Calculated properties

Compound & Space group & Case & Theory & Remark & Result & measured \\
\hline
HgZn3S4 & #156 & +0.75% (0001) biaxial strain & LDA & - & harmonic mean of the directional hole effective masses 0.359 m₀ & - \\
Sn2CGe & #8 & - & PET-MAD-S 1.6 (machine-learned potential) & - & atomic volume 22 Å³ per atom & - \\
Al4AsP3 & #215 & - & GGA-PBEsol & - & Poisson's ratio (Hill) 0.273; Vickers hardness predicted by an empirical model 6.694 GPa; speed of sound (longitudinal, polycrystalline) 7.224 km/s; polycrystalline shear wave velocity 4.034 km/s; Debye temperature from elastic constants 484.6 K & - \\
CdMgC2S6 & R-3 & +1% biaxial strain in the (0001) plane, other dimensions held & revTPSS & - & average electron effective mass 0.52 m₀ & - \\
low cristobalite (SiO2) & - & - & GLLB-SC & - & average electron effective mass 0.58 m₀ & SiO2 (amorphous): electron mass 0.5 m_e (film, tunnelling effective mass, thermally grown thin oxide, Fowler-Nordheim tunnelling) \\
spinel Mg2GeO4 & - & +2% (110) biaxial strain, out-of-plane dimension fixed & GLLB-SC & - & average electron effective mass 0.39 m₀ & - \\
GdRu2 & #227 & +2.4% (001) biaxial strain, out-of-plane dimension fixed & LDA & - & mean nearest-neighbour distance 2.798 Å; shortest Gd–neighbor distance in the first coordination shell 3.087 Å; longest center-to-vertex distance in the Gd coordination polyhedron 3.262 Å & - \\
Ca4Te3Se & Pm-3m & - & PW91 & - & calculated band gap 1.6 eV & - \\
Gd2Fe17B2 & #12 & - & PBE+U & - & atomic volume 13 Å³ per atom & - \\
GdTiO2S & #123 & - & GGA-PBE & - & theoretical density 6.007 g cm⁻³; mean nearest-neighbour distance 2.215 Å; cell parameter a 3.922 Å; c-axis lattice parameter 4.837 Å; average distance from the Gd site to its 12 nearest neighbors 3.000 Å & - \\
Ni6BSi2 & P-62m & -0.8% biaxial strain in the (10-10) plane & LDA & - & atomic volume 10 Å³ per atom & unstrained Ni6BSi2 (P-62m): volume 10.38 Å³/atom (diffraction) \\
In2PAs & #115 & +2% (110) biaxial strain & PET-OMAD-S (machine-learned potential) & without LO-TO splitting & maximum zone-center phonon frequency (no LO-TO splitting) 289 cm⁻¹ & - \\
CuBi & #166 & - & GGA-PBEsol & - & electronic DOS in a window of about ±0.2 eV centered on the Fermi energy 0.455 states/eV per atom; Fermi velocity averaged over the Fermi surface 12.02 10⁵ m/s & - \\
ScGe & #63 & -0.5% (100) biaxial strain & GGA-PBE & - & electronic DOS in a window of about ±0.2 eV centered on the Fermi energy 0.498 states/eV per atom; Fermi velocity averaged over the Fermi surface 4.436 10⁵ m/s & - \\
SnGe & F-43m & - & GGA-PBE & - & GH 28.83 GPa; Young's modulus (Voigt–Reuss–Hill average) 71.02 GPa; stiffness matrix element C11 72.24 GPa; stiffness matrix element C44 35.55 GPa & - \\
InGaAl4N6 & #156 & P = 5 GPa & GGA-PBEsol & - & average electron effective mass 0.32 m₀ & - \\